At the SCAN+rVV10 level, P substituting for O (site 4 of 4) in KSO4 (space group P-1) (1 in 16) shows a total spin magnetic moment of the cell of 1 Bohr magnetons and a maximum local spin moment of 0.363 Bohr magnetons.

According to HSE06, a (10-10)-oriented Hf3Cu4Si2 surface (space group P-62m) (5.4 Å film) has an electron work function of 3.5 eV.

At the PBEsol level, La3Pt2Si4 (space group C2/m) (remark: without LO-TO splitting) shows a highest Γ-point phonon frequency of 388 cm^-1.

At the r2SCAN level, a (100)-oriented La2PdZn surface (space group P21/m) (11.1 Å film) shows a mean density of states in a window of roughly ±0.2 eV centred on EF of 1.068 states/eV per atom.

At the PBEsol level, IrPTe (space group Pmn21) shows a wavenumber of the lowest-lying optical phonon at the Brillouin zone centre (negative if imaginary) of 100.5 cm^-1, a mean electronic dielectric constant ε∞ of 18.49 and a long-wavelength refractive index n∞ averaged over polarisation directions of 4.300.

At the PBEsol level, a neutral aluminum vacancy defect (VAl) (site 1 of 4) in InAl2P3 (space group P3m1) (48-atom cell) (remark: doubtful: the moment doesn't fit the electron count, so bands are partly filled on this k-mesh) shows a total spin magnetic moment of the cell of 1.21 Bohr magnetons and a maximum local spin moment of 0.315 Bohr magnetons.

At the MS-PBEl level, a neutral Ge interstitial in MgVGe (space group P4/nmm) (24-atom cell, from the pure elements) (remark: doubtful: it includes the strain energy of another functional's geometry) shows a formation energy of 2.4 eV.

At the r2SCAN level, the (100) surface of YScAs (space group P4/nmm) (4.1 Å film) shows an average distance from each atom to its closest neighbor of 2.828 Å, a z_max − z_min of the slab's atomic positions of 2.313 Å and a min. internuclear distance of 2.824 Å.

At the PBEsol level, Au2Ag3Pd5Sn2 (space group Cm) shows a mean density of states in a window of roughly ±0.4 eV centred on EF of 0.370 states/eV per atom.

At the EAM (force field) level, Ta5W4Pt (space group P4/mmm) (remark: without LO-TO splitting) shows a highest Γ-point phonon frequency of 175 cm^-1.

At the HSE06 level, the (110) surface of Sc3Au2Cu (space group P4/mmm) (9.4 Å film) shows a calculated band gap of 0.0 eV.

At the PET-OMat-S (machine-learned potential) level, Nb3VB4 (space group Pc) shows a bulk elastic modulus of 261 GPa.

Experimentally, undoped HfSiO4 (amorphous) has a band gap of 6.0 eV. At the HSE06 level, zinc replacing silicon (ZnSi) in hafnon (HfSiO4) (1 in 8) shows a calculated largest Eg near the Fermi energy of 6.167 eV, a calculated electronic gap between occupied and empty levels of 0.765 eV, a total spin magnetic moment of the cell of 2 Bohr magnetons and a maximum local spin moment of 0.357 Bohr magnetons.

According to rev-vdW-DF2, a neutral Ba vacancy in Ba2CoSi2O7 (space group C2/c) (24-atom cell, from the pure elements) (remark: doubtful: it includes the strain energy of another functional's geometry) has a formation energy of 7.3 eV.

At the TM level, a (010)-oriented Bi2Te2Se surface (space group P21/m) (6.5 Å film) (remark: doubtful: it includes the strain energy of another functional's geometry) shows a surface formation energy of 0.4 J/m^2.

According to PBEsol, aluminum replacing nickel (AlNi) in TaNi4Cu (space group F-43m) (1 in 16) has a mean density of states in a window of roughly ±0.4 eV centred on EF of 0.704 states/eV per atom.

Experimentally, KTaO3 (Pm-3m) has a refractive index of 2.2256 (single crystal, at 633 nm, refractive index at 1539 nm). At the TASK level, cubic KTaO3 shows an onset of the high-absorption region (α ≥ 10/μm) of 4.005 eV, an optical reflectivity at a wavelength of 589 nm of 13.18 %, a n(589 nm) of 2.140, an Im(ñ) at 589 nm of 0.000, a n(193 nm) of 2.029 and an Im(ñ) at 193 nm of 1.078.

At the WC level, a (11-20) slab of VTlF2 (about 10 Å thick (on the ordered crystal's own axes)) shows a magnetic moment of 0.8 μ_B/atom.

At the optB88-vdW level, a neutral Tl-on-V antisite in Tl2VF6 (space group Fm-3m) (36-atom cell, from the pure elements) (remark: doubtful: it includes the strain energy of another functional's geometry) shows a formation energy of 6.2 eV.

At the PBEsol level, C substituting for B in Mg2B (space group C2/m) (1 in 18) shows a mean density of states in a window of roughly ±0.4 eV centred on EF of 0.308 states/eV per atom.

According to r2SCAN+D3(BJ), P substituting for Te in PtTe (space group R-3m) (1 in 26) has a lattice parameter along the a axis of 3.943 Å, a unit-cell edge length c of 20.22 Å, an avg. dopant–NN distance (3 neighbors) of 2.266 Å and a ΔV/V (per-atom volumes) of -0.545 %.

At the PBEsol level, chlorine replacing oxygen (ClO) in Cu3BiO4 (space group Pm-3n) (1 in 16) shows a mean density of states in a window of roughly ±0.4 eV centred on EF of 0.404 states/eV per atom.

At the PET-OMat-S (machine-learned potential) level, a (10-10)-oriented delta-Pd2Al3 surface (10.9 Å film) shows a surface formation energy of 1.7 J/m^2.

At the HSE06 level, a (010)-oriented CdHg4SeTe4 surface (space group Imm2) (4.6 Å film) shows a calculated minimum direct band gap of 1.726 eV.

According to r2SCAN+SOC, a neutral Te vacancy in Pb3S2Te (space group P-1) (24-atom cell, from the pure elements) (remark: doubtful: it includes the strain energy of another functional's geometry) has a formation energy of 1.6 eV.

According to r2SCAN+SOC, a (10-10)-oriented Sc6MoAs2 surface (space group P-62m) (18.8 Å film) has a mean density of states in a window of roughly ±0.2 eV centred on EF of 0.703 states/eV per atom.

At the HSE06 level, BaMg2AuSi (space group Fmm2) shows a calculated band gap of 0.0 eV.

According to N12, aluminum replacing gallium (AlGa) in Sc5Pt4Ga (space group P4/mmm) (1 in 4) has a mean density of states in a window of roughly ±0.4 eV centred on EF of 0.642 states/eV per atom.

In the lab, Mg2TiO4 (Fd-3m) shows a formation enthalpy of -2165 kJ/mol, or -3.2056 eV/atom (298 K). At the r2SCAN+D3(BJ) level, ordered inverse spinel Mg2TiO4 shows a formation energy per atom of -3.2 eV per atom.

At the PBEsol level, LaY2IrO7 (space group Cmcm) shows a formation energy per atom of -2.8 eV per atom.

According to r2SCAN, a neutral phosphorus vacancy defect (VP) (site 3 of 3) in In4Al3P3As4 (space group P1) (42-atom cell) has an average outward displacement of the defect's nearest neighbors of -0.278 Å and a maximum displacement of a host atom from its unrelaxed position of 0.412 Å.

According to r2SCAN, Pt2B (space group P63/mmc) has a lattice parameter along the a axis of 2.928 Å and a unit-cell edge length c of 10.34 Å.